Computed values

monoclinic antimony telluride (Sb₂Te₃) [C2/c], at 2 GPa by PBE+D3(BJ) => crystallographic density Dx 7.330 g/cm^3, average nearest-neighbor distance ⟨dNN⟩ 2.960 Å, minimum pair distance r_min around Sb sites 2.947 Å [expt.: Sb2Te3 (R-3m) at ambient pressure: density 6.29 g/cm³ (solid at its melting point)]
monoclinic SnSi₂Ge₃ [Cm], atomic ordering with Imm2 symmetry by GFN1-xTB (tight binding) => atomic volume 24.4 Å³ per atom
cubic Ba₂AgSb [Fm-3m], +3.38% shear, axes [110] and [001] by DFT (r2SCAN) (remark: doubtful: the k-points may have missed a band edge, or a crossing of bands) => calculated band gap 0.41 eV
CuScCr2Se6 [R3] by DFT (PBEsol) => enthalpy of formation -0.68 eV per atom
monoclinic Na₂NiTiO₄ [P2/m], -0.75% (100) biaxial strain by DFT (PBE) => cell parameter a 5.252 Å, unit cell dimension b 3.019 Å, lattice constant c 5.634 Å, crystallographic density Dx 4.232 g/cm^3, average nearest-neighbor distance ⟨dNN⟩ 2.091 Å, shortest Ti–neighbor distance in the first coordination shell 1.970 Å [expt.: unstrained Na2NiTiO4 (NaFeO2 type, R-3m): density 4.29 g/cm³ (X-ray density)]
Sc3AlN4 [Cmmm], +1% uniaxial strain along [001] by DFT (r2SCAN) => lowest zone-centre optic mode frequency (negative when imaginary) 177.5 cm^-1
InGaP2 [P3m1] by DFT (PBEsol) (remark: doubtful) => ε∞ (isotropic average) 10.97, directionally averaged long-wavelength refractive index 3.312
trigonal B₃NPAs [P3m1] by HSE03 => calculated band gap 0.97 eV
γ-TiCu, at 10 GPa by DFT (PBEsol) => average DOS within approximately ±0.2 eV of the Fermi level 0.563 states/eV per atom, mean Fermi velocity ⟨vF⟩ 4.062 10⁵ m/s, melting temperature 1362 K [expt.: TiCu (P4/nmm) at ambient pressure: melting point 1244 K (differential scanning calorimetry)]
WNBr, 2D sheet by DFT (PBEsol) => calculated band gap 0.00 eV
ZnSc₂O₄ spinel by DFT (LDA) => electron effective mass m* 0.43 m₀
tetragonal Rb₂Cu₂SeTe [P4mm] by PET-OMAD-S (machine-learned potential) => atomic volume 26.1 Å³ per atom